First-principles data

1. trigonal LaZrSbO₆ (P312), O-site N, x_N = 16.7%: BLYP theoretical E_LUMO − E_HOMO 0.723 eV
2. MgAuZn2 (I4/mmm): r²SCAN cell volume per atom 16 Å³/atom
3. triclinic Ca₃Cu₈Ga₃ (P1̄), neutral Ga-on-Cu antisite (next to 3 Ca, 3 Cu and 4 Ga), 28 atoms per supercell, pure elements as reference: r2SCAN+rVV10 formation energy -0.3 eV
4. monoclinic Hf₂ZrTaS₈ (C2/m), freestanding sheet, layer count 1: r2SCAN+D3(BJ) DOS within ~0.2 eV of EF 0.397 states/eV per atom
5. Zn2SeTe (I-42d), (110) surface, 10.4 Å film: PBEsol theoretical direct band gap 1.727 eV; vs experiment: bulk ZnSe0.5Te0.5 (alloy, F-43m): band gap 2.12 eV
6. tetragonal Ti₂RhSi₂ (P4/mbm): HSE06 DOS within ~0.2 eV of EF 0.311 states/eV per atom
7. tetragonal YScAs (P4/nmm), (100) surface, d_slab = 6.1 Å: PBEsol workfunction 3.4 eV
8. tetragonal Nb₅Pd₄Au (P4/mmm), (110) surface, d_slab = 7.9 Å: HSE06 DOS within ~0.2 eV of EF 0.680 states/eV per atom
9. MgZrSi2O7 (C2), neutral H interstitial, 33-atom cell: LDA net μ_spin per cell 0.998 Bohr magnetons, highest spin moment of any atom 0.625 Bohr magnetons
10. Rb3MnH5 (I4/mcm), neutral H vacancy (1-fold site), 36-atom cell: PBEsol (remark: not the ground state) theoretical widest gap in the density of states around EF 1.045 eV, theoretical E_LUMO − E_HOMO 0.229 eV
11. SiC2N4 (Pn-3m), Re substituting for Si, 1 in 8: TASK net μ_spin per cell 0.994 Bohr magnetons, highest spin moment of any atom 0.613 Bohr magnetons
12. tetragonal CsK₂Br₃ (I4/mmm): PBEsol C44 3.95 GPa, Poisson's ratio from the Hill-averaged bulk and shear moduli 0.291, longitudinal sound velocity vl (polycrystalline) 2.691 km/s, isotropic aggregate VS 1.462 km/s, Debye temperature from elastic constants 142.4 K
13. enargite-type Cu₃PS₄: r²SCAN length of lattice vector a 7.224 Å, cell parameter along the b axis 6.289 Å, cell parameter along the c axis 6.038 Å; vs experiment: a = 7.282, b = 6.339, c = 6.075 Å (diffraction, on the paper's own axes)
14. monoclinic ZnAl₃ (C2/m), (010) surface, d_slab = 8.4 Å: WC (remark: doubtful: it includes the strain energy of another functional's geometry) E_surf 1.0 J/m²
15. BaSn2Te3 (C2/c): LDA (remark: doubtful) electron effective mass m* 0.13 m₀
16. rhombohedral Ba₂Mg₁₇ (R3̄m), neutral Mg-site vacancy (10-fold site), 38-site supercell, μ_Ba at the Ba-rich limit: HSE06 (remark: doubtful: it includes the strain energy of another functional's geometry) formation energy 0.9 eV